Stillinger-Weber (force field) predicts that Zn₂SSe (P3m1, #156) (pressurized to 3 GPa) (remark: without LO-TO splitting) has a maximum zone-center phonon frequency (no LO-TO splitting) of 475 1/cm.
PBE predicts that tetragonal HfO₂ ((001) in-plane biaxial strain of +1.5%, no out-of-plane cell relaxation) (remark: without LO-TO splitting) has a maximum zone-center phonon frequency (no LO-TO splitting) of 625 1/cm. Measurements on unstrained HfO2 (P21/c) find a highest zone-centre phonon of 773 cm⁻¹ (Raman scattering).
PBE gives hcp Cu (-1.2% (112̄0) biaxial strain) (remark: without LO-TO splitting) a maximum zone-center phonon frequency (no LO-TO splitting) of 280 1/cm.
PET-OMat-S (machine-learned potential) gives intermetallic W₃Cr₅ (Cmm2, #35) (remark: without LO-TO splitting) a maximum zone-center phonon frequency (no LO-TO splitting) of 302 1/cm.
r2SCAN predicts that ZrO2 (Pca21) (+3% biaxial strain in the (100) plane) (remark: without LO-TO splitting) has a maximum zone-center phonon frequency (no LO-TO splitting) of 684 1/cm. In the lab, unstrained ZrO2 (monoclinic, P21/c) shows a highest zone-centre phonon of 753 cm⁻¹ (powder, Raman spectroscopy).
MACE-MPA-0 (machine-learned potential) predicts that a sheet of FeSe (remark: without LO-TO splitting) has a maximum zone-center phonon frequency (no LO-TO splitting) of 278 1/cm.
SevenNet-0 (machine-learned potential) predicts that the hafnium vanadium oxide HfVO₄ (Pmc2₁, #26) (remark: without LO-TO splitting) has a maximum zone-center phonon frequency (no LO-TO splitting) of 926 1/cm.
GFN1-xTB (tight binding) gives wurtzite SiGe (+1% (0001) biaxial strain) (remark: without LO-TO splitting) a maximum zone-center phonon frequency (no LO-TO splitting) of 325 1/cm. In experiments on Si0.5Ge0.5 (diamond-type random alloy, Fd-3m), the highest zone-centre phonon is 490 cm⁻¹ (film, 300 K, Raman scattering).
MACE-MPA-0 (machine-learned potential) gives Na2TaNbO6 (R-3) (remark: without LO-TO splitting) a maximum zone-center phonon frequency (no LO-TO splitting) of 908 1/cm.
PBE predicts that Pb₂CGe (R3m, #160) (remark: without LO-TO splitting) has a maximum zone-center phonon frequency (no LO-TO splitting) of 422 1/cm.
PBEsol predicts that intermetallic AlCu (P4/mmm, #123) (+1% (110) biaxial strain) (remark: without LO-TO splitting) has a maximum zone-center phonon frequency (no LO-TO splitting) of 271 1/cm.
MACE-MPA-0 (machine-learned potential) predicts that the ruthenium gold cadmium germanide Ru₂Au₂CdGe (P6̄m2, #187) (remark: without LO-TO splitting) has a maximum zone-center phonon frequency (no LO-TO splitting) of 221 1/cm.
MACE-MPA-0+D3(BJ) (machine-learned potential) gives Sr3HfTi2O9 (P4/mmm) (remark: without LO-TO splitting) a maximum zone-center phonon frequency (no LO-TO splitting) of 825 1/cm.
PBE gives ZnGaS2Cl (P2/m) (remark: without LO-TO splitting) a maximum zone-center phonon frequency (no LO-TO splitting) of 374 1/cm.
PBE gives a sheet of Ga2SeS (+4% biaxial strain in its plane) (remark: without LO-TO splitting) a maximum zone-center phonon frequency (no LO-TO splitting) of 305 1/cm.
PBEsol predicts that Sn₂STe (P4/mmm, #123) (pressurized to 1 GPa) (remark: without LO-TO splitting) has a maximum zone-center phonon frequency (no LO-TO splitting) of 121 1/cm.
PBEsol gives Hg₂SSe (P3m1, #156) (with the lattice vectors of Cd₂SSe) (remark: without LO-TO splitting) a maximum zone-center phonon frequency (no LO-TO splitting) of 255 1/cm.
MACE-MPA-0 (machine-learned potential) predicts that Cd₃In₂SiO₈ (Cm, #8) (remark: without LO-TO splitting) has a maximum zone-center phonon frequency (no LO-TO splitting) of 775 1/cm.
LDA gives Sn₂GeSe₆ (P3̄1m, #162) ((0001) in-plane biaxial strain of +2.4%, no out-of-plane cell relaxation) (remark: without LO-TO splitting) a maximum zone-center phonon frequency (no LO-TO splitting) of 250 1/cm.
PET-OMAD-S (machine-learned potential) gives the potassium zinc antimonide KZnSb (P6₃mc, #186) (with the lattice vectors of KSnSb) (remark: without LO-TO splitting) a maximum zone-center phonon frequency (no LO-TO splitting) of 228 1/cm.
SevenNet-0 (machine-learned potential) gives the zirconium titanium niobium oxide ZrTi₂NbO₈ (P1̄, #2) (remark: without LO-TO splitting) a maximum zone-center phonon frequency (no LO-TO splitting) of 640 1/cm.
PBEsol gives galena (PbS) (Fm-3m) (remark: without LO-TO splitting) a maximum zone-center phonon frequency (no LO-TO splitting) of 75 1/cm. In experiments on it, the highest zone-centre phonon is 65.04 cm⁻¹ (300 K, zone-centre TO phonon).
MACE-MPA-0 (machine-learned potential) predicts that NaLiSbNbS₆ (R3, #146) (remark: without LO-TO splitting) has a maximum zone-center phonon frequency (no LO-TO splitting) of 335 1/cm.
PET-OMat-S (machine-learned potential) predicts that intermetallic Ni₂AlFe (P4/mmm, #123) (remark: without LO-TO splitting) has a maximum zone-center phonon frequency (no LO-TO splitting) of 325 1/cm.
PET-MAD-S 1.6+D3(BJ) (machine-learned potential) predicts that GeSi4C7 (P-6) (remark: doubtful: it relaxed to a cell whose proportions differ from the given one's by over 8%; without LO-TO splitting) has a maximum zone-center phonon frequency (no LO-TO splitting) of 1182 1/cm.
LDA predicts that GaSbSeTe2 (R3m) (remark: without LO-TO splitting) has a maximum zone-center phonon frequency (no LO-TO splitting) of 188 1/cm.
PBEsol gives the rubidium potassium platinum iodide RbKPtI₆ (F4̄3m, #216) (remark: without LO-TO splitting) a maximum zone-center phonon frequency (no LO-TO splitting) of 185 1/cm.
MACE-MPA-0 (machine-learned potential) gives InAlCO (P63mc) (remark: without LO-TO splitting) a maximum zone-center phonon frequency (no LO-TO splitting) of 661 1/cm.
SevenNet-0 (machine-learned potential) predicts that intermetallic Ti₂W₂Co₅Ni (P4/mmm, #123) (remark: without LO-TO splitting) has a maximum zone-center phonon frequency (no LO-TO splitting) of 270 1/cm.
PBEsol predicts that the rubidium molybdenum chloride Rb₂MoCl₆ (Fm3̄m, #225) (remark: without LO-TO splitting) has a maximum zone-center phonon frequency (no LO-TO splitting) of 335 1/cm.
PET-OMAD-S (machine-learned potential) gives the silver mercury bismuth sulfide AgHgBiS₃ (Cc, #9) (remark: without LO-TO splitting) a maximum zone-center phonon frequency (no LO-TO splitting) of 316 1/cm.
MACE-MPA-0 (machine-learned potential) predicts that the scandium lead tantalum oxide ScPb₂TaO₆ (Pmm2, #25) (remark: without LO-TO splitting) has a maximum zone-center phonon frequency (no LO-TO splitting) of 704 1/cm. Experiment gives ScPb2TaO6 (Fm-3m) a highest zone-centre phonon of 830 cm⁻¹ (Raman scattering).